Computed values

BEEF-vdW run on tetragonal Pd2Pt9Zn in P4/mmm, tetragonal finished: DOS near E_F (about ±0.4 eV) = 1.218 states/eV per atom
DFT-PBEsol run on tetragonal Au4CrPd4 in I4/mmm, tetragonal (remark: not the ground state) finished: DOS near E_F (about ±0.2 eV) = 0.754 states/eV per atom, spin polarization near the Fermi level = 48.76 %, Hill-averaged shear modulus G_H = 54.25 GPa, Hill-averaged Young's modulus = 148.1 GPa, C11 = 262.0 GPa, C12 = 122.2 GPa
MN15-L run on tetragonal AlCu2Y3 in P4/mmm, tetragonal finished: DOS near E_F (about ±0.4 eV) = 0.775 states/eV per atom
DFT-r2SCAN run on monoclinic ordered In0.4Al0.6P0.6As0.4 in Cm, monoclinic, (010) surface plane, t_film = 4.0 Å finished: E_vac − E_VBM = 5.8 eV
DFT-PBEsol run on cubic ordered Si0.5Ge0.5C2N4 in P-43m, cubic (remark: doubtful: the cell and its end members may not have kept one structure) finished: ΔE_mix vs. Pn-3m SiC2N4 and Pn-3m GeC2N4 = -0.132 meV atom⁻¹
DFT (LDA) run on tetragonal ordered CdTe0.5Se0.5 in P-4m2, tetragonal finished: effective mass of electrons = 0.04 m₀
PBEsol+D3(BJ) run on SiSSe in Cmmm, As substituting for Se, 1 in 16 finished: total spin magnetic moment of the cell = 1 Bohr magnetons, highest spin magnetic moment among all atomic sites = 0.657 Bohr magnetons
DFT-PBEsol run on hexagonal FeGe finished: mean atomic volume = 14 Å³/atom [measured: FeGe (P213): volume 12.89 Å³/atom (diffraction)]
DFT-r2SCAN run on orthorhombic B2Co3Mn in Fmm2, orthorhombic, (110) surface plane, t_film = 7.2 Å finished: DOS near E_F (about ±0.2 eV) = 0.522 states/eV per atom, spin polarization near the Fermi level = -19.78 %, highest spin magnetic moment among all atomic sites = 3.577 Bohr magnetons
EV93 run on hexagonal NbO4V in P-6m2, hexagonal, neutral Nb vacancy (Vac_Nb), 24-atom supercell finished: DOS near E_F (about ±0.4 eV) = 0.404 states/eV per atom, spin polarization near the Fermi level = -7.31 %, total spin magnetic moment of the cell = 3.543 Bohr magnetons, highest spin magnetic moment among all atomic sites = 0.918 Bohr magnetons
DFT-HSE06 run on Cs2PdHgCl6 in I4/mmm, (100) surface, 11.1 Å film finished: E_surf = 0.1 J/m2
DFT-PBEsol run on monoclinic La4PdRh3 in Cm, monoclinic finished: polycrystalline longitudinal sound velocity = 3.573 km/s, transverse wave speed c_T in a polycrystalline solid = 1.515 km/s, Debye characteristic temperature from elastic data = 179.2 K
DFT-HSE06 run on FeBi2SnO6 in P21/c, (010) surface, 12.0 Å film finished: computed energy band gap = 2.8 eV
mBEEF run on tetragonal GeLaNi in P4/nmm, tetragonal, (100) surface plane, t_film = 4.2 Å (remark: doubtful: it includes the strain energy of another functional's geometry) finished: E_surf = 1.0 J/m2
DFT-r2SCAN run on orthorhombic Ge5Sn in Pmm2, orthorhombic, neutral Ge vacancy (V_Ge) (site 7 of 7), 24-atom supercell finished: average nearest-neighbor outward relaxation at the defect site = -0.348 angstrom, maximum host-atom displacement Δr_max = 0.421 angstrom
optB88-vdW run on WMoS2Te2 in P-3m1, neutral S-on-W antisite, 48-atom cell finished: computed energy of the lowest unoccupied state relative to the highest occupied state = 0.000 eV